Calculated properties

crystal & symmetry & case & experiment & method & remark & result \\
\hline
Ba4CaTe5 (barium calcium telluride) & R-3m & - & - & PBEsol & - & formation energy per atom -1.75 eV/atom \\
TaW4ZrN6 (tantalum tungsten zirconium nitride) & P-6m2 & on the lattice of TaW4MoN6 & - & r2SCAN & - & average DOS within approximately ±0.4 eV of the Fermi level 0.384 states/eV per atom \\
In2Al3P2Sb3 & R3m & - & - & PBEsol & - & formation energy per atom -0.14 eV/atom \\
HfTiN (hafnium titanium nitride) & P4/nmm & - & - & PET-OMat-S (machine-learned potential) & - & isotropic shear modulus μ (Hill approximation) 108.6 GPa; isotropic Young's modulus in the Voigt–Reuss–Hill (VRH) scheme 269.1 GPa; single-crystal elastic constant C11 311.6 GPa; single-crystal elastic constant C12 136.3 GPa; single-crystal elastic constant C13 104.0 GPa; single-crystal elastic constant C33 252.3 GPa \\
LaPdCuZn & R3m & - & - & r2SCAN+rVV10 & - & formation energy per atom -0.49 eV/atom \\
intermetallic Pt6FeCo5 & Immm & - & - & PBEsol+DMFT & - & largest long-lived d-shell local moment in the paramagnetic state 2.723 Bohr magnetons; largest equal-time local magnetic moment of any d shell 2.905 Bohr magnetons \\
MoCr3Al2C2 & P3m1 & - & - & r2SCAN+rVV10 & - & formation energy per atom -0.11 eV/atom \\
BaCaCuZn4Ge3 & P-4m2 & +1.5% biaxial strain in the (001) plane & - & r2SCAN & - & ε⊥ (normal to the (001) plane) -1.578 % \\
MnCoB2 (manganese cobalt boride) & Pmc2_1 & at 4 GPa & - & r2SCAN & - & volume 7.9 Å³/atom \\
In5P2As3 & I-4m2 & - & - & PET-OMat-S (machine-learned potential) & - & volume 28.3 Å³/atom \\
Ta6W5Mo & Immm & - & - & SOGGA11 & - & average DOS within approximately ±0.4 eV of the Fermi level 0.792 states/eV per atom \\
LaYScAlO6 & R3 & - & - & PBEsol & - & volume 11.6 Å³/atom \\
intermetallic Ag7Ni3 & C2/m & - & - & PBEsol & - & net spin moment 0.11 μB per atom \\
Zr5Te4 (zirconium telluride) & I4/m & +3% uniaxial strain along [100] & unstrained Zr5Te4 (I4/m): a = 10.766, c = 3.842 Å (293 K, diffraction) & r2SCAN & - & lattice constant c 3.860 Å; density 6.944 g/cm3; ⟨dNN⟩ 2.956 Å; shortest bond length from Te to its first coordination sphere 2.935 Å; maximum first-shell Te–neighbour separation r_max 3.106 Å; mean strain normal to the load axis -0.989 % \\
Al6PAs5 & R3 & - & - & PBEsol & - & bulk modulus B0 75 GPa \\
Nb3Ir3Ge2Si & P-62m & - & - & PBEsol & - & average DOS within approximately ±0.2 eV of the Fermi level 0.920 states/eV per atom \\
Fe4O5 (iron oxide) & Cmcm & - & - & vdW-DF-cx & not the ground state & average DOS within approximately ±0.4 eV of the Fermi level 0.890 states/eV per atom; spin polarization around the Fermi energy -39.66 %; max. atomic spin moment ms 3.841 Bohr magnetons \\
HfTi2CrC4 (hafnium titanium chromium carbide) & C2/m & - & - & MACE-MPA-0 (machine-learned potential) & - & isotropic shear modulus μ (Hill approximation) 178.5 GPa; isotropic Young's modulus in the Voigt–Reuss–Hill (VRH) scheme 434.0 GPa; Voigt-Reuss-Hill Poisson ratio ν_VRH 0.216; speed of sound (longitudinal, polycrystalline) 8.063 km s⁻¹; transverse elastic wave velocity in the polycrystal 4.853 km s⁻¹; θD^el 735.6 K \\
HfNbMo2N4 & P-3m1 & P-3m1 order with 0% unlike pairs & - & OFR2 & - & average DOS within approximately ±0.4 eV of the Fermi level 0.465 states/eV per atom \\
Sr3WS6 & C2/m & - & - & SevenNet-0 (machine-learned potential) & - & volume 25.8 Å³/atom \\
CuGaF4 (copper gallium fluoride) & P-43m & at 4 GPa & - & PBEsol & - & volume 13.6 Å³/atom \\
Ta2W3N5 (tantalum tungsten nitride) & Amm2 & - & - & PBEsol & - & volume 10.3 Å³/atom \\
CuZnAlSe3 (copper zinc aluminum selenide) & Cm & - & - & SG4 & - & θD^el 279.1 K \\
TiMo3Se6Te2 & Imm2 & +2.25% biaxial strain in the (010) plane, other dimensions held & - & r2SCAN+D3(BJ) & - & average DOS within approximately ±0.4 eV of the Fermi level 0.410 states/eV per atom; strain energy Es 11.90 meV/atom; mean in-plane stress σ∥ (positive = tensile) 3.903 GPa \\